Compound  Symmetry  Case  Theory  Remark  Result  expt.
RbGdSe2  R-3m, No. 166  -  r²SCAN  -  net magnetic moment μ 0.0 μB/atom  -
LiNiCrO4  Imma  -  r2SCAN+U  -  calculated bandgap 0.0 eV  -
YScCu4Si4  P4/mmm, No. 123  -  GGA-PBE  -  volume 15 Å3/atom  -
Cs2TiF6  Fm-3m  -  r2SCAN+U  -  mass density 3.84 g/cm3; decomposition energy (negative if stable) 8 meV/atom  Cs2TiF6 (P-3m1): density = 4.1 g/cm³
KNi5Ge3  Cmcm, No. 63  -  r²SCAN  -  net magnetic moment μ 0.0 μB/atom  -
Li2AgBiO4  P2/m, No. 10  -  r²SCAN  -  volume 13 Å3/atom  -
MnPtO4  P2/m  -  r²SCAN  -  calculated smallest direct band-gap energy E_g,dir 0.36 eV  -
V5F12  C2  -  r2SCAN+U  -  volume 12 Å3/atom  -
CsAu  Cmcm, No. 63  -  r²SCAN  -  calculated bandgap 0.4 eV  CsAu (Pm-3m): optical gap = 2.6 eV (optical absorption)
CdCl2-type NiCl2  R-3m  -  r2SCAN+U  -  volume 21 Å3/atom  volume = 20.31 Å³/atom (diffraction)
KLiMnSe2  I-4m2, No. 119  -  r²SCAN  -  magnetisation μ_0M computed with the r²SCAN functional 0.00 T  -
LaThTe2Cl3  Cmcm  -  r2SCAN+rVV10  -  volume 28 Å3/atom  -
ordered Cs0.75Na0.25Pb  Pmmn, No. 59  -  r²SCAN  -  ΔE_f -0.4 eV per atom  -
Ba3ZnMn2O6  C2, No. 5  -  r²SCAN  -  mass density 5.56 g/cm3; decomposition energy (negative if stable) 57 meV/atom; cohesive energy 4.95 eV per atom  -
EuHO  P4/nmm, No. 129  -  the free ion's multiplets  -  μ_eff (free f ion, 300 K) 3.1 Bohr magnetons  -
Ta7Ni6  R-3m  -  GGA-PBE  -  net magnetic moment μ 0.0 μB/atom  -
GdCuZn  Imm2  -  GGA-PBE  -  calculated bandgap 0.0 eV  -
Li2ZnB2O5  P1  -  HSE  -  volume 10 Å3/atom  -
Rb2NaMnCl6  I4/m, No. 87  element: Mn  PBEsol+U+V (U and V by linear response)  -  energy gap at the PBEsol+U+V level 0.44 eV  -
Th2Sn  I4/mcm, No. 140  -  r²SCAN  -  volume 31 Å3/atom  -
NiMnRh2O6  R3, No. 146  -  r2SCAN+U  -  largest local moment 3.00 Bohr magnetons; volume magnetization μ_0M 0.12 T; ferromagnetic stabilization energy relative to the lowest competing magnetic order -3 meV per magnetic atom  -
U3P2S  P-3m1, No. 164  -  r²SCAN  -  mass density 9.82 g/cm3; decomposition energy (negative if stable) 2 meV/atom; cohesive energy 5.85 eV per atom; DOS at E_F 0.47 per eV per atom  -
Ba4Fe4O9  Cmmm  -  r2SCAN+U  -  mass density 5.88 g/cm3  -
2H-MoTe2  P63/mmc  -  r2SCAN+D4  -  mass density 7.51 g/cm3; decomposition energy (negative if stable) -79 meV/atom  density = 7.7 g/cm³
Ga2HfS4  P-3m1, No. 164  -  HSE  -  calculated bandgap 1.3 eV  -
ScZrAl4  P63mc, No. 186  -  r²SCAN  -  volume 18 Å3/atom  -
Li3NiMn2F12  I41md, No. 109  -  r2SCAN+U  the magnetic order is undecided  largest local moment 3.29 Bohr magnetons; volume magnetization μ_0M 0.00 T; ferromagnetic stabilization energy relative to the lowest competing magnetic order -8.5 meV per magnetic atom  -
NiHfS2  P3m1  no spin  r²SCAN  -  volume 17 Å3/atom  -
Li7Mg2F11  P1, No. 1  -  r²SCAN  -  volume 9 Å3/atom  -
CuMn2O6  P-31m, No. 162  -  r²SCAN  -  volume 9 Å3/atom  -
BaWO3Br2  Imm2, No. 44  -  r2SCAN+rVV10  -  calculated bandgap 1.8 eV  -
CoO  P63/mmc, No. 194  -  r2SCAN+U  -  calculated bandgap 2.6 eV  -